{"formula": "zinc-blende ZnS", "sg": "F-43m", "xc": "DFT (r2SCAN)", "single-crystal elastic constant C11 [GPa]": 108, "single-crystal elastic constant C12 [GPa]": 64.4, "single-crystal elastic constant C44 [GPa]": 50.1, "measured": "C11 = 104.6 GPa (cubic, 293 K), C12 = 67 GPa (cubic), C44 = 46.1 GPa (at room temperature, on a single crystal)"}
{"formula": "ZnBeS₂", "sg": "P4̄m2", "xc": "DFT (r2SCAN)", "single-crystal elastic constant C11 [GPa]": 161, "single-crystal elastic constant C12 [GPa]": 33.1, "single-crystal elastic constant C13 [GPa]": 66.3, "single-crystal elastic constant C33 [GPa]": 136, "single-crystal elastic constant C44 [GPa]": 63.0, "single-crystal elastic constant C66 [GPa]": 32.7}
{"formula": "half-Heusler TaCoSn", "sg": "F-43m", "xc": "DFT (r2SCAN)", "single-crystal elastic constant C11 [GPa]": 336, "single-crystal elastic constant C12 [GPa]": 102, "single-crystal elastic constant C44 [GPa]": 83.5}
{"formula": "LuY₃O₆", "sg": "C2", "xc": "DFT (r2SCAN)", "single-crystal elastic constant C11 [GPa]": 249, "single-crystal elastic constant C12 [GPa]": 115, "single-crystal elastic constant C13 [GPa]": 95.3, "single-crystal elastic constant C22 [GPa]": 228, "single-crystal elastic constant C23 [GPa]": 115, "single-crystal elastic constant C33 [GPa]": 249}